DFT results

HSE06 gives Mg2CdHgSe4 (space group I-42m, No. 121) a calculated band gap of 1.9 eV.
LAK gives Sc2InN3 (space group P-3m1) (-2.4% biaxial strain in the (0001) plane) a calculated band gap of 1.4 eV.
HSE06 gives CaPb2Br2Cl4 (space group Cm, No. 8) a calculated band gap of 4.4 eV.
PBEsol gives Cs2RbKH4 (space group P4/mmm, No. 123) a calculated band gap of 1.6 eV.
PBEsol predicts that TaMo6 (space group R-3m, No. 166) (under biaxial strain of +2% in the (0001) plane, other dimensions fixed) has a calculated band gap of 0.0 eV.
HISS predicts that Ba2N2Br (space group C2/c) has a calculated band gap of 0.0 eV.
HISS+SOC gives B1 HfC (biaxially strained by +3% in the (111) plane) a calculated band gap of 0.0 eV.
HSE06 predicts that Na3HF2 (space group Immm, No. 71) (uniaxial strain ∥ [001]: -1.6%) has a calculated band gap of 6.0 eV.
OFR2 predicts that SnGe2Si5 (space group Pmm2, No. 25) (biaxially strained by -3.6% in the (100) plane) has a calculated band gap of 0.0 eV.
HSE06 predicts that YAlO3 (space group R-3c) (on the lattice of PrAlO3) has a calculated band gap of 6.8 eV.
HSE06+D3(BJ) predicts that 1T-TiSe2 (space group P-3m1) (+3% shear strain between [1-100] and [0001]) has a calculated band gap of 0.0 eV. In the lab, unstrained TiSe2 (1T, normal (undistorted) phase, P-3m1) shows a band gap of 0.08 eV (single crystal, ARPES).
DD-RSH-CAM gives GaMoO4F (space group P4/nmm, No. 129) a calculated band gap of 6.6 eV.